r2SCAN gives monoclinic barium ruthenium oxide Ba2Ru3O10 (C2/m, no. 12) a volume of 13.0 Å³/atom.

the RPA on formation and cohesion (on r2SCAN's orbitals) predicts that monoclinic Na2CN2 (sodium cyanamide) (C2/m, no. 12) has a cohesive energy by the RPA of 4.26 eV per atom and a formation energy by the RPA of -0.53 eV per atom.

r2SCAN+rVV10 gives orthorhombic Na2SiP2 (110) (Ibam, no. 72) a surface energy of 0.54 J/m2.

r2SCAN gives trigonal K2Ga2Sb2O7 (0001) (P-3m1, no. 164) an ionization potential of 5.01 eV.

r2SCAN+rVV10 gives blödite (Na2Mg(SO4)2·4H2O) a magnetic moment of 0.00 μB/atom.

r2SCAN+U predicts that triclinic barium titanium oxide Ba3Ti3O8 (P-1, no. 2) has a shear modulus of 83 GPa and a Young's modulus of 206 GPa.

r2SCAN+rVV10 gives B1 holmium monosulfide (remark: 4f moments left out) a magnetic moment of 0.00 μB/atom.

r2SCAN gives orthorhombic Ni-Ga-Sn compound NiGaSn (Pnma, no. 62) a shear modulus of 52 GPa and a Young's modulus of 134 GPa.

r2SCAN predicts that beta-manganese(IV) oxide (P42/mnm, no. 136) has a shear modulus of 119 GPa and a Young's modulus of 309 GPa.

r2SCAN gives orthorhombic La-Co-In compound La12Co5In (Immm, no. 71) (treated as non-magnetic) a formation energy of -0.09 eV/atom.

r2SCAN+rVV10 predicts that cubic Mg3SbN (210) (Pm-3m, no. 221) has a surface energy of 1.28 J/m2.

r2SCAN predicts that tetragonal hafnium germanide Hf3Ge2 (P4/mbm, no. 127) has a density of 12.06 g/cm³, an energy above competing phases of -13 meV/atom, a cohesive energy of 6.13 eV/atom and a states at Fermi level of 0.61 per eV per atom.

r2SCAN+rVV10 predicts that monoclinic SbSe2 (010) (C2/m, no. 12) has a surface energy of 0.35 J/m2.

r2SCAN predicts that Ti3ZnC2 MAX phase has a magnetic moment of 0.00 μB/atom.

r2SCAN+rVV10 predicts that rhombohedral potassium lithium yttrium iodide KLi2YI6 (R3, no. 146) has a shear modulus of 7 GPa and a Young's modulus of 18 GPa.

When Cu2ZnSnS4 (I-4) is measured, the formation enthalpy is -0.606 eV per atom (at 298 K, by reaction calorimetry from simple sulphides). HSE06+D3 predicts that Cu2ZnSnS4 (I-4) has a formation energy of -0.58 eV/atom.